First-principles data

GGA-PBE run on tetragonal SnCO₄ [I4̄, #82], biaxially strained by +1.2% in the (001) plane finished: relative change in the (001) interplanar spacing = -1.875 %
non-SCC DFTB (tight binding) run on triclinic SiO₂ [P1, #1] finished: average volume per atom = 16.2 Å³/atom [experiment: volume 14.74 Å³/atom (diffraction)]
GGA-PBEsol run on vacancy-ordered double perovskite Rb₂SnCl₆ finished: low-frequency dielectric constant = 7.8
WC run on L12 PdCu₃, biaxially strained by +2% in the (111) plane finished: density of states within about 0.2 eV of the Fermi energy = 0.362 states/eV per atom, mean Fermi velocity ⟨v_F⟩ = 6.550 10⁵ m/s, strain-induced change in total energy = 7.272 meV per atom, average in-plane stress (σ_xx + σ_yy)/2 (tensile > 0) = 5.303 GPa
PET-OMAD-S (machine-learned potential) run on hexagonal Sr₆GaAs₅ [P6₃/mcm, #193] finished: Hill-averaged shear modulus G_H = 19.37 GPa, modulus of elasticity (Hill average) = 47.84 GPa, elastic stiffness c11 = 58.41 GPa, elastic stiffness c12 = 14.64 GPa, elastic stiffness c13 = 16.68 GPa, elastic stiffness c33 = 57.94 GPa
PET-OMAD-S (machine-learned potential) run on orthorhombic ordered Zr₀.₅Ti₀.₅MoSi₂ [Pmm2, #25] finished: Hill-averaged shear modulus G_H = 66.27 GPa, modulus of elasticity (Hill average) = 173.4 GPa, Poisson's ratio (Hill) = 0.309, polycrystalline longitudinal sound velocity = 6.351 km s⁻¹, transverse acoustic velocity v_T in polycrystalline form = 3.342 km s⁻¹, elastic-constant Debye temperature T_D = 446.1 K
GGA-PBE run on orthorhombic FeAgGa₂ [Amm2, #38] finished: ΔE_f = 0.10 eV/atom
PBE+D3(BJ) run on monoclinic As₂SeTe₂ [C2/m, #12], with the lattice vectors of Sb₂SeTe₂ finished: ⟨d_NN⟩ = 2.640 Å, first-shell ⟨d⟩ at the As site = 2.789 Å
GGA-PBE run on trigonal ordered Cd₀.₅Zn₀.₅S₀.₇₅Se₀.₂₅ [P3m1, #156] finished: ΔE_f = -0.67 eV/atom
MEAM (force field) run on rhombohedral CrCo₃ [R3̄m, #166] (remark: without LO-TO splitting) finished: highest Γ-point phonon frequency = 249 cm-1
LDA run on tetragonal ordered GaSb₀.₄As₀.₆ [I4̄m2, #119] finished: average volume per atom = 24.3 Å³/atom
r²SCAN run on trigonal YInAl₂O₆ [P3̄m1, #164] finished: electron effective mass m* = 0.44 m₀